DFT results

Calculations on MnAu4Zn3 in I4/mmm with r²SCAN (remark: doubtful: it includes the strain energy of another functional's geometry) yield an energy of formation of -0.25 eV/atom.

With rev-vdW-DF2, we obtain for S1 Se9 Sn3 Ti2 in P3m1, no. 156 an energy of formation of -0.65 eV/atom.

Calculations on beta-NaFeO2-type zinc germanium nitride (+2% [001] uniaxial strain) with PBEsol yield a hole mass (harmonic mean over directions) of 0.474 m_e, an energy relative to the unstrained cell of 4.554 meV/atom and a uniaxial stress, positive in tension of 6.589 GPa.

With EAM (force field), we obtain for Ag5 Cu1 in P4/mmm, no. 123 a volume of 16.4 Å³/atom.

With r²SCAN, we obtain for O8 Sb1 Ti3 Zn2 in R-3m, no. 166 ((10-10) plane strained biaxially by -1%) a density of states within about 0.4 eV of the Fermi level of 0.358 states/eV per atom, an energy relative to the unstrained cell of 2.028 meV/atom and a mean in-plane stress, positive in tension of -2.806 GPa.

Calculations on Ba2 Cu1 Pt3 Sn4 in P-4m2, no. 115 (+4.5% [001] uniaxial strain) with HISS+SOC yield a computed band gap of 0.00 eV.

Calculations on I4 Na2 Pb1 in Imma, no. 74 (ordering with Imma symmetry, 62% of pairs unlike) with LDA (remark: doubtful: it includes the strain energy of another functional's geometry) yield an energy of formation of -1.22 eV/atom.

With PBEsol, we obtain for Hf1 N1 Ti4 in C2/c, no. 15 ((010) plane strained biaxially by +3.6%) a density of states within about 0.4 eV of the Fermi level of 0.999 states/eV per atom, an energy relative to the unstrained cell of 24.95 meV/atom and a mean in-plane stress, positive in tension of 6.971 GPa.

With RPA@r2SCAN, we obtain for Al2 Sc1 in P6/mmm, no. 191 an energy of formation of -0.48 eV/atom. As measured, Al2 Sc1 (Fd-3m) has a formation enthalpy of -0.4892 eV/atom (reaction calorimetry).

Calculations on bismuth ferrite in P4mm, no. 99 with HSE06 yield a net moment of 0.00 μB/atom. Experimentally, BiFeO3 (perovskite) has a saturation moment per atom of 0.01 μB (in a saturating field, 5 K, weak ferromagnetism of canted antiferromagnet, epitaxial film, SQUID magnetometry).

With PBEsol, we obtain for Al1 As2 Ga1 in P-4m2, no. 115 (+3.6% shear deformation between [100] and [001]) a mean electron mass of 0.07 m_e.

Calculations on Cd8 S3 Se1 Te4 in Pm, no. 6 (at p = 1 GPa) with PBEsol yield a volume of 29.1 Å³/atom.

Calculations on chalcopyrite CuInS2 in I-42d (at 1.5 GPa) with HSE06 yield a computed band gap of 1.39 eV. Experiment gives CuInS2 (chalcopyrite, I-42d) at ambient pressure a band gap of 1.54 eV.

Calculations on Co4CuAl3 in R-3m (on the lattice of Rh4CuAl3) with BLYP yield a density of states within about 0.2 eV of the Fermi level of 0.820 states/eV per atom.

Calculations on K4Cd4As2BiSb in I4mm with PBEsol yield a shear modulus (Hill average) of 14.12 GPa, a Young's modulus (Hill average) of 35.74 GPa, an elastic constant C11 of 50.18 GPa, an elastic constant C12 of 18.25 GPa, an elastic constant C13 of 14.91 GPa and an elastic constant C33 of 36.14 GPa.

With MACE-MPA-0 (machine-learned potential), we obtain for Fe1 Ge1 Mn2 in P4/mmm, no. 123 (remark: without LO-TO splitting) a top optical phonon of 228 cm-1.

With HSE06+D3, we obtain for sulfur dioxide in Aea2, no. 41 (at p = 0.5 GPa) a mean electron mass of 2.48 m_e.

With HSE06, we obtain for Am2 Br1 Cl1 O2 in P4mm, no. 99 a largest spin moment on one atom of 5.974 μB.

With r²SCAN, we obtain for Cd3 S1 Te2 in Imm2, no. 44 ((001) plane strained biaxially by -3%) a mean electron mass of 0.10 m_e.

With HSE06, we obtain for Cd2 Li1 Sc1 Te4 in I-42m, no. 121 a computed band gap of 2.51 eV.

Calculations on Ni3Ag6In2 in C2/m with HSE06 yield a volume of 16.1 Å³/atom.

With MACE-MPA-0 (machine-learned potential), we obtain for Sn1 Ti2 W1 in Cmcm, no. 63 a lowest optical phonon at the zone centre (negative if imaginary) of 93.34 cm⁻¹.

With PBEsol, we obtain for As3 In5 S3 in Pmm2, no. 25 ((010) plane strained biaxially by +1.2%) an energy relative to the unstrained cell of 1.643 meV/atom and a mean in-plane stress, positive in tension of 0.884 GPa.

Calculations on molybdenum hexafluoride in Im-3m, no. 229 (at p = 6 GPa) with HSE06+D3 yield a volume of 14.6 Å³/atom. Experiment gives MoF6 (Pnma) at ambient pressure a volume of 14.21 Å³/atom (diffraction).

With rev-vdW-DF2, we obtain for gallium(III) selenide in Pnma, no. 62 (lattice parameters set to Sb2Se3 values) (remark: doubtful) a refractive index at 193 nm of 1.736 and an extinction coefficient at 193 nm of 2.038. Experiment gives unstrained Ga2Se3 (F-43m) a refractive index of 2.7 (Wemple-DiDomenico fit to the index from reflectance below the gap).

With PBEsol, we obtain for Ca4NiO6 in R-3c a shear modulus (Hill average) of 67.65 GPa, a Young's modulus (Hill average) of 171.4 GPa, an elastic constant C11 of 202.2 GPa, an elastic constant C12 of 81.41 GPa and an elastic constant C13 of 70.86 GPa.

With PET-OMAD-S (machine-learned potential), we obtain for Au4 Ca1 In2 in I4/mmm, no. 139 a bulk modulus of 92 GPa.

With PBEsol, we obtain for Co1 Ge1 Rh1 Ti1 in R3m, no. 160 (ε_biax = +1.6% in the (0001) plane, all other strains zero) (remark: doubtful) a mean electron mass of 4.08 m_e.

With PBEsol, we obtain for Hf2PdNi3Al2 in P3m1 (-1.5% uniaxial strain along [11-20]) a density of states within about 0.2 eV of the Fermi level of 0.591 states/eV per atom, an energy relative to the unstrained cell of 1.982 meV/atom and a uniaxial stress, positive in tension of -2.754 GPa.

Calculations on Ni2Co3Cu3Al2 in Pm with r²SCAN yield an energy of formation of 0.05 eV/atom.

With HSE06, we obtain for Ag1 Au1 In2 Ni1 in P3m1, no. 156 (-3% [11-20] uniaxial strain) a density of states within about 0.2 eV of the Fermi level of 0.340 states/eV per atom.

Calculations on ScAg2O4 in I41/a (+1.5% uniaxial strain along [001], other dimensions held) with r²SCAN (remark: doubtful: the average over energy may be far from the value at the Fermi level itself, and can even change the other way) yield a density of states within about 0.4 eV of the Fermi level of 0.513 states/eV per atom.